Computed values

AlInO3 (R3c)
functional: LDA
remark: doubtful
harmonic mean of the directional hole effective masses: 2.664 m0

La2O2Se (P-3m1, trigonal), -1% strain applied along the [0001] axis
functional: TPSS
harmonic mean of the directional hole effective masses: 1.000 m0

W3GeSi5 (Fmm2), at 5 GPa
functional: PBE
remark: doubtful
DOS within ~0.2 eV of E_F: 0.098 states/eV per atom

SnTiPb2O6 (Pmm2, orthorhombic), biaxial ε_∥ = +1.2%, (001) plane
functional: SevenNet-0 (machine-learned potential)
strain energy per atom: 2.224 meV per atom
direction-averaged in-plane stress σ_ip (positive for tension): 2.236 GPa

Sc2YLaO6 (P-3m1, trigonal), biaxial ε_∥ = +3%, (10-10) plane
functional: mBJ
electron effective mass m*: 1.18 m0

ordered Sn0.75Ge0.25O2 (I-42m, tetragonal)
functional: HSE03
calculated E_g (direct): 2.534 eV

RhHfGe (P-62m, hexagonal)
functional: r2SCAN
DOS within ~0.2 eV of E_F: 0.572 states/eV per atom

Si2CGe (I-42d, tetragonal), biaxial ε_∥ = +1%, (001) plane
functional: r2SCAN
perpendicular strain ε_⊥ along the (001) normal: -0.758 %

rhombohedral TiBaO3, biaxial ε_∥ = +3%, (0001) plane
functional: PET-MAD-S 1.6+D3(BJ) (machine-learned potential)
volume per atom: 13.5 Å3/atom
expt.: unstrained TiBaO3 (R3m): volume = 12.83 Å³/atom (diffraction)

Ge2Al2Te5 (P-3m1, trigonal)
functional: rVV10
volume per atom: 28.3 Å3/atom

NbTiN2 (P4/mmm, tetragonal)
functional: PBEsol
ρ_calc: 7.047 g/cm3
⟨d_NN⟩: 2.148 angstrom
lattice parameter along the a axis: 3.042 angstrom
cell length c: 4.296 angstrom
average of the 6 shortest interatomic distances from the Ti site: 2.150 angstrom

AlSrGeH (P3m1, trigonal)
functional: PBEsol
calculated E_g (direct): 1.282 eV